Computed values

Q: What does rev-vdW-DF2 give for a free-standing 2D crystal of CdCl2-type nickelous iodide (R-3m) (4-layer slab) (remark: not the ground state)?
A: The maximum site-projected spin moment is 1.201 μ_B.

Task: estimate the PBEsol+U result for TiVO4 (Pmn2_1).
Answer: maximum site-projected spin moment 0.974 μ_B

Task: estimate the hybrid DFT (HSE06) result for Ag substituting for Zn in HgZnSeTe (R3m) (1 in 7).
Answer: maximum site-projected spin moment 0.150 μ_B

Q: What does PBEsol+U give for calcite-type iron(III) borate (R-3c)?
A: The maximum site-projected spin moment is 4.228 μ_B.
In the lab, FeBO3 (R-3c) shows an ordered moment of 4.7 μB (for Fe, at 77 K).